## tetragonal scheelite VBiO4, Pt_V defect, 1 in every 4 substituted
r²SCAN results
a-axis lattice constant: 5.177 Å
unit-cell parameter c: 11.54 Å
average bond length at the dopant site (4 nearest neighbors): 1.894 Å
ΔV_atom/V_atom: 1.517 %

## double perovskite IrCeSr2O6
PBEsol results
a-axis lattice constant: 5.789 Å
unit cell dimension b: 5.843 Å
unit-cell parameter c: 9.991 Å
experimental value: a = 5.834, b = 5.844 Å (powder, 295 K, X-ray Rietveld, on the paper's own axes)

## Ga3InAsSb3 (Cm)
r²SCAN results
a-axis lattice constant: 6.235 Å
unit cell dimension b: 5.539 Å
unit-cell parameter c: 10.85 Å

## Sn2Cd3MgO8 (Pm)
HSE06 results
a-axis lattice constant: 5.462 Å
unit cell dimension b: 3.159 Å
unit-cell parameter c: 9.891 Å